Computed values

* orthorhombic B4 Ta3 [Immm]: DFT-PBEsol density of states within about 0.2 eV of the Fermi level 0.260 states/eV per atom
* Al1 Cu1, (110)-cut slab, thickness of about 10 Å, with substitution of the outermost Al by Au: PBE+D3 density of states within about 0.2 eV of the Fermi level 0.319 states/eV per atom
* hexagonal Co1 Pd1 [P6̄m2]: DFT-PBE density of states within about 0.2 eV of the Fermi level 1.000 states/eV per atom, mean Fermi velocity 3.380 10⁵ m/s, spin polarisation near the Fermi level -74.33 %, largest spin moment on one atom 1.927 μB [lab value: Co1 Pd1 (phase not stated): ordered moment 2 μB (for Co, neutron diffraction)]
* MoSi2-type Ti₂Zn: DFT (LDA) density of states within about 0.2 eV of the Fermi level 1.029 states/eV per atom, mean Fermi velocity 2.667 10⁵ m/s
* monoclinic Cu5 Ir1 [C2/m]: DFT-PBEsol density of states within about 0.2 eV of the Fermi level 0.575 states/eV per atom
* Janus PtSSe, 2D form, 3-layer-thick film: PBE+D3(BJ) (remark: doubtful) density of states within about 0.2 eV of the Fermi level 0.153 states/eV per atom
* vacancy-ordered double perovskite Cs₂WCl₆(110) surface, thickness t = 14.3 Å: vdW-DF-C09 density of states within about 0.2 eV of the Fermi level 1.495 states/eV per atom
* orthorhombic N2 V1 W1(100) surface [Imm2], thickness t = 7.1 Å: DFT-PBE density of states within about 0.2 eV of the Fermi level 0.543 states/eV per atom
* orthorhombic Co1 Ge3 Pd2 Ti3(010) surface [Amm2], thickness t = 5.7 Å: DFT-r2SCAN density of states within about 0.2 eV of the Fermi level 0.793 states/eV per atom
* alpha-Fe: DFT-PBEsol density of states within about 0.2 eV of the Fermi level 0.926 states/eV per atom, mean Fermi velocity 4.075 10⁵ m/s, spin polarisation near the Fermi level 47.61 %, largest spin moment on one atom 2.226 μB [lab value: ordered moment 2.175 μB (α, for Fe, 300 K, spin moment)]
* orthorhombic Ge1 Pt2 Si1(010) surface [Pmc2₁], thickness t = 6.1 Å: DFT-r2SCAN density of states within about 0.2 eV of the Fermi level 0.511 states/eV per atom
* Ag, (101̄0)-cut slab, thickness of about 10 Å, with substitution of the outermost Ag by Au: PW91 density of states within about 0.2 eV of the Fermi level 0.299 states/eV per atom
* Sn4As3 [R-3m], (10-11) surface, 3.6 Å film: DFT-r2SCAN (remark: doubtful) density of states within about 0.2 eV of the Fermi level 0.317 states/eV per atom
* trigonal Au1 Cu1 Sb2(101̄0) surface [P3̄m1], thickness t = 14.8 Å: PBE+SOC (remark: doubtful) density of states within about 0.2 eV of the Fermi level 0.329 states/eV per atom
* CsCl-type LiAg [Pm-3m], (110) surface, 6.7 Å film: r2SCAN+D3(BJ) density of states within about 0.2 eV of the Fermi level 0.280 states/eV per atom
* tetragonal C2 Nb1 Ti1(110) surface [P4/mmm], thickness t = 6.6 Å: WC density of states within about 0.2 eV of the Fermi level 0.259 states/eV per atom
* hexagonal N1 Re2(101̄0) surface [P6₃/mmc], thickness t = 7.4 Å: DFT-PBE density of states within about 0.2 eV of the Fermi level 0.619 states/eV per atom
* monoclinic C1 N4 Zr5(100) surface [C2/m], thickness t = 14.0 Å: DFT-r2SCAN density of states within about 0.2 eV of the Fermi level 0.295 states/eV per atom
* awaruite (Ni₃Fe): DFT (LDA) density of states within about 0.2 eV of the Fermi level 0.808 states/eV per atom, mean Fermi velocity 2.975 10⁵ m/s, spin polarisation near the Fermi level -60.36 %, largest spin moment on one atom 2.747 μB [lab value: ordered moment 2.97 μB (for Fe, neutron diffraction)]
* FeCo2 [P-3m1], (0001) surface, 12.3 Å film: DFT (LDA) density of states within about 0.2 eV of the Fermi level 1.482 states/eV per atom, spin polarisation near the Fermi level -51.24 %, largest spin moment on one atom 2.289 μB
* monoclinic Al5 Co1 Ni2 Rh2 [C2/m]: PW91 density of states within about 0.2 eV of the Fermi level 0.464 states/eV per atom
* IrCuAl2 [P4/mmm], (110) surface, 10.5 Å film: DFT-PBE (remark: doubtful) density of states within about 0.2 eV of the Fermi level 0.365 states/eV per atom
* hexagonal As1 P1 Ta2(112̄0) surface [P6̄m2], thickness t = 8.3 Å: DFT-PBEsol density of states within about 0.2 eV of the Fermi level 0.471 states/eV per atom
* orthorhombic CV₂(010) surface, thickness t = 11.5 Å: DFT-PBE density of states within about 0.2 eV of the Fermi level 0.834 states/eV per atom
* Ga5N2P2As [R3m]: DFT-PBE density of states within about 0.2 eV of the Fermi level 0.060 states/eV per atom
* NiAs-type CrTe [P63/mmc], (10-10) surface, 7.0 Å film: DFT-PBEsol density of states within about 0.2 eV of the Fermi level 0.470 states/eV per atom, spin polarisation near the Fermi level 25.74 %, largest spin moment on one atom 3.569 μB
* Mo1 P1, (101̄0)-cut slab, thickness of about 8 Å, with substitution of the outermost P by As: DFT-PBE density of states within about 0.2 eV of the Fermi level 0.590 states/eV per atom
* cubic Ag1 Ni2 Sn1(110) surface [Fm3̄m], thickness t = 6.5 Å: DFT-PBEsol density of states within about 0.2 eV of the Fermi level 0.643 states/eV per atom
* TiVGe2Si2 [C2], (100) surface, 4.2 Å film: DFT-PBEsol density of states within about 0.2 eV of the Fermi level 0.595 states/eV per atom
* Au3Cu [Pm-3m], (111) surface, 11.5 Å film: WC (remark: doubtful) density of states within about 0.2 eV of the Fermi level 0.420 states/eV per atom
* cubic Ge1 Mn3(111) surface [Pm3̄m], thickness t = 8.3 Å: WC density of states within about 0.2 eV of the Fermi level 1.190 states/eV per atom, spin polarisation near the Fermi level 2.18 %, largest spin moment on one atom 2.300 μB
* orthorhombic Ni1 Pd1 Si2(010) surface [Pmn2₁], thickness t = 10.7 Å: DFT (LDA) (remark: doubtful) density of states within about 0.2 eV of the Fermi level 0.336 states/eV per atom